Calculated properties

1. V (Im-3m): BLYP elastic stiffness constant C33 244 GPa, elastic stiffness constant C44 2.9 GPa, elastic stiffness constant C66 2.9 GPa [observed: C44 43 GPa (bcc, single crystal, 300 K, adiabatic)]
2. Ca₃LiO₆Os (R-3c): PBE0 Debye temperature 495 K
3. trippkeite (copper(II) metaarsenite): optB88-vdW (remark: without LO-TO splitting) ω_max(Γ) 728 1/cm [observed: highest zone-centre phonon 810 cm⁻¹ (micro-Raman)]
4. AlB2-type manganese diboride (P6/mmm): revPBE+D3 spin magnetic moment μ_S on the manganese atom 2.13 μB [observed: ordered moment 2.6 μB (powder, for Mn, neutron diffraction)]
5. BaFe₂Se₃ (Pnma): PBE+U spin magnetic moment μ_S on the iron atom 3.33 μB [observed: ordered moment 2.8 μB (orthorhombic Pnma, powder, for Fe, neutron scattering)]
6. KIO4 (I41/a): DFT-LDA (remark: of the electrons alone, at long wavelengths) RI 1.76, Δn 0.0532 [observed: refractive index 1.6205 (tetragonal, at 589 nm)]
7. CInZr₂ MAX phase (P6₃/mmc): B3LYP G_iso 81.8 GPa, E (polycrystalline average) 200 GPa, isotropic transverse contraction ratio 0.221, elastic stiffness constant C11 251 GPa, elastic stiffness constant C12 65.1 GPa, elastic stiffness constant C13 56.3 GPa
8. C15 HfZn₂ (Fd-3m): r²SCAN, corrected for spin-orbit coupling formation energy -0.3 eV atom⁻¹
9. Ti3SiC2 (P63/mmc): SCAN G_iso 150 GPa, E (polycrystalline average) 359 GPa, isotropic transverse contraction ratio 0.196, elastic stiffness constant C11 390 GPa, elastic stiffness constant C12 91.5 GPa, elastic stiffness constant C13 107 GPa [observed: shear modulus 143.8 GPa (polycrystal, 298 K, resonant ultrasound spectroscopy), Young's modulus 333 GPa (ceramic), Poisson's ratio 0.2 (polycrystal)]
10. delafossite copper(I) ferrite (R-3m): revPBE formation energy -0.8 eV atom⁻¹ [observed: formation enthalpy -122.5 kcal/mol (298 K)]
11. Rb2AgVS4 (Fddd): optB86b-vdW volume 27 Å3/atom [observed: volume 28.16 Å³/atom (diffraction)]
12. hexagonal La2O2S (P-3m1), on the r2SCAN structure: B3LYP calculated direct band gap 4.84 eV
13. 3C-carborundum: MS2 longitudinal sound velocity 12.4 km s⁻¹, S-wave velocity V_S 7.87 km s⁻¹, Debye temperature 1173 K [observed: longitudinal speed of sound 11.2 km/s (cubic), Debye temperature 1200 K (3C, 300 K); SiC (phase not stated): transverse speed of sound 7.52 km/s (ceramic, 293 K, sintered)]
14. cubic Laves phase PrPt₂: GGA-PBE volume 20 Å3/atom [observed: volume 19.09 Å³/atom (diffraction)]
15. disodium hexatitanate (C2/m): GGA-PBE volume 12 Å3/atom [observed: volume 12.20 Å³/atom (diffraction)]
16. CsGeSe₄Sm (P2₁2₁2₁): PBE+D3 cell parameter a 6.701 Å, unit cell dimension b 7.045 Å, unit-cell edge length c 18.297 Å [observed: a = 6.707, b = 7.067, c = 18.334 Å (298 K, diffraction, on the paper's own axes)]
17. Ba₃GeS₅ (Pnma): BEEF-vdW volume 29 Å3/atom [observed: volume 27.49 Å³/atom (296 K, diffraction)]
18. B₁₂H₁₀O₂₄Zn (P2₁/c): MS2 volume 9 Å3/atom [observed: volume 8.94 Å³/atom (296 K, diffraction)]
19. Pb5(PO4)3Cl (P63/m): r²SCAN (remark: of the electrons alone, at long wavelengths) RI 2.02, Δn 8.16e-05 [observed: refractive index 2.06 (pyromorphite, at 589 nm, mean index), size of the birefringence 0.008 (pyromorphite, single crystal, at 589 nm)]
20. Ba2TbNbO6 (I4/m): HSE electronic dielectric constant 4.22
21. AlGeNa (P4/nmm): vdW-DF3-opt2 formation energy -0.2 eV atom⁻¹
22. MoI2 (Cmce): rev-vdW-DF2 spin magnetic moment μ_S on the molybdenum atom 0.00 μB
23. perovskite barium zirconium trisulfide (Pnma): HSE (remark: of the electrons alone, at long wavelengths) RI 2.75, Δn 0.0218
24. Ruddlesden-Popper Sr2TiO4 (I4/mmm): r²SCANh volume 14 Å3/atom [observed: volume 13.58 Å³/atom (diffraction)]